Calculated properties

We ran DFT-PBEsol on BiVO4 (C2) and found that its mean atomic volume is 15 Å³ per atom. In the lab, BiVO4 (Pbcn) shows a volume of 13.46 Å³/atom (diffraction).
When CaCu2 (Imma) is calculated with hybrid DFT (HSE06), the formation enthalpy is -0.1 eV per atom.
We ran DFT-PBEsol on Al$_{2}$BiIn$_{2}$P$_{3}$ (Amm2) and found that its bulk modulus is 62 GPa.
When In4Ga3AlAs8 (P-4m2) is calculated with PET-OMat-S (machine-learned potential), the C$_{44}$ is 38.22 GPa, the Poisson's ratio ν$_{H}$ in the Hill approximation is 0.265, the Vickers hardness predicted by an empirical model is 4.449 GPa, the longitudinal wave speed c$_{L}$ in a polycrystal is 4.271 km s⁻¹, the aggregate shear-wave velocity V$_{S}$ is 2.415 km s⁻¹ and the elastic-constant Debye temperature T$_{D}$ is 267.9 K.
When ordered RuGe$_{0.4}$Si$_{0.6}$ (P4/mmm) is calculated with r2SCAN+rVV10, the mean atomic volume is 13 Å³ per atom.
We ran HSE12s on ZrIr2Pd (P4/mmm) (on the lattice of ZrIr2Ni) and found that its density of states within about 0.2 eV of the Fermi energy is 0.402 states/eV per atom and its mean Fermi speed is 6.730 10⁵ m/s.
When B27 SiTi (+1% biaxial strain in the (001) plane) is calculated with BEEF-vdW, the mean atomic volume is 15 Å³ per atom.
We ran mBEEF on HfVCN (P-6m2) (on the lattice of HfNbCN) (remark: doubtful: the average over energy may be far from the value at the Fermi level itself, and can even change the other way) and found that its density of states within about 0.2 eV of the Fermi energy is 0.223 states/eV per atom.
We ran DFT-PBEsol on CaGa3 (Pm-3m) (remark: without LO-TO splitting) and found that its highest-frequency Γ mode without LO–TO splitting is 232 cm-1.
When O$_{5}$Sb$_{2}$ (C2/c) is calculated with DFT-PBEsol, the mean atomic volume is 12 Å³ per atom. In experiments on O5Sb2 (C2/c), the volume is 11.37 Å³/atom (diffraction).
We ran LDA+SOC on sodium lithium tantalum sulfide (NaLiTa$_{2}$S$_{4}$) (P-3m1) (-1.5% biaxial strain in the (0001) plane) (remark: without LO-TO splitting) and found that its highest-frequency Γ mode without LO–TO splitting is 443 cm-1.
When beta-CNb$_{2}$ is calculated with PBEsol+DMFT, the largest local d moment surviving at long times in the paramagnet is 0.032 Bohr magnetons, the maximum equal-time d-shell moment is 1.692 Bohr magnetons and the m*/m$_{band}$ is 1.087.
We ran MACE-MPA-0 (machine-learned potential) on Cd$_{2}$Cs$_{4}$SSe$_{3}$ (Cm) and found that its formation enthalpy is -1.0 eV per atom.
We ran MS0 on the Ti-Nb-Co-Pd compound Ti$_{6}$Nb$_{4}$CoPd (I4/mmm) and found that its mean atomic volume is 16 Å³ per atom.
When BaSrMg4 (F-43m) is calculated with SCAN, the formation enthalpy is -0.1 eV per atom.
When barium calcium germanide (Ba$_{2}$Ca$_{3}$Ge) (R-3m) is calculated with AM05 (remark: doubtful: the average over energy may be far from the value at the Fermi level itself, and can even change the other way), the density of states within about 0.2 eV of the Fermi energy is 1.059 states/eV per atom.
When the Mn-Fe-Ni compound Mn$_{3}$FeNi$_{2}$ (P4/mmm) (+3% biaxial strain in the (110) plane, other dimensions held) is calculated with DFT-PBEsol, the magnetic moment per atom is 2.0 μ_B/atom.
When Mg2TeS (Cm) is calculated with DFT (r2SCAN), the average distance from Te to its 4 nearest neighbors is 2.773 Å and the average distance from S to its 4 nearest neighbors is 2.486 Å.
When CdAg6Al (P4/mmm) is calculated with DFT (r2SCAN), the mean atomic volume is 17 Å³ per atom.
We ran optB86b-vdW on Br$_{2}$O$_{2}$Sr$_{2}$Zn (C2/m) (remark: doubtful: it includes the strain energy of another functional's geometry) and found that its formation enthalpy is -2.4 eV per atom.
We ran hybrid DFT (HSE06) on KSeBiS (Cm) (remark: doubtful: the cell is unstable against strain in DFT) and found that its modulus of rigidity (Hill average) is 6.43 GPa, its E$_{VRH}$ is 16.27 GPa, its Poisson's ratio ν$_{H}$ in the Hill approximation is 0.265, its longitudinal wave speed c$_{L}$ in a polycrystal is 2.133 km s⁻¹, its aggregate shear-wave velocity V$_{S}$ is 1.206 km s⁻¹ and its elastic-constant Debye temperature T$_{D}$ is 123.6 K.
When thortveitite (O$_{7}$Sc$_{2}$Si$_{2}$) (C2/m) (+3% biaxial strain in the (100) plane) is calculated with r2SCAN+D3(BJ)-ATM, the mean atomic volume is 12 Å³ per atom. Measurements on unstrained O7Sc2Si2 (C2/m) find a volume of 11.47 Å³/atom (diffraction).
When magnesium cadmium zinc sulfide (Mg$_{6}$CdZnS$_{8}$) (P4/mmm) is calculated with DFT-PBEsol, the minimum optical phonon frequency ω$_{min}$ at the Γ point (imaginary modes negative) is -25.46 cm-1.
We ran BEEF-vdW on Ag2CdSnS2Se2 (Fmm2) and found that its mean atomic volume is 28 Å³ per atom.
When the Ca-Mg-Ga compound CaMgGa$_{3}$ (I-4m2) is calculated with PET-MAD-S 1.6 (machine-learned potential), the modulus of rigidity (Hill average) is 34.71 GPa, the E$_{VRH}$ is 85.28 GPa, the C$_{11}$ is 92.30 GPa, the C$_{12}$ is 33.46 GPa, the C$_{13}$ is 27.39 GPa and the C$_{33}$ is 110.3 GPa.
When the Sn-In compound SnIn (C2/m) is calculated with DFT (r2SCAN), the mean atomic volume is 27 Å³ per atom.
When the Hf-Ru compound Hf$_{2}$Ru (P4/mmm) is calculated with optB86b-vdW, the calculated band gap is 0.0 eV.
When tantalum selenide (Ta$_{3}$Se) (Pm-3n) is calculated with DFT-PBEsol, the mean atomic volume is 17 Å³ per atom.
When Br$_{6}$Ge$_{2}$Pb (C2/m) is calculated with PET-MAD-S 1.6 (machine-learned potential), the formation enthalpy is -0.8 eV per atom.
When Ni3In (Pm-3m) is calculated with DFT (r2SCAN), the density of states within about 0.2 eV of the Fermi energy is 0.699 states/eV per atom, the mean Fermi speed is 2.956 10⁵ m/s, the spin polarization near the Fermi level is -64.18 % and the max. atomic spin moment m$_{s}$ is 0.348 Bohr magnetons.
When magnesium sulfide (MgS$_{2}$) (Pa-3) is calculated with DFT-PBEsol, the mean atomic volume is 19 Å³ per atom.
When the Pt-Cu-Al compound Pt$_{2}$CuAl (P4/mmm) is calculated with PET-OMAD-S (machine-learned potential), the modulus of rigidity (Hill average) is 84.88 GPa, the E$_{VRH}$ is 222.9 GPa, the C$_{11}$ is 306.0 GPa, the C$_{12}$ is 141.4 GPa, the C$_{13}$ is 159.3 GPa and the C$_{33}$ is 259.0 GPa.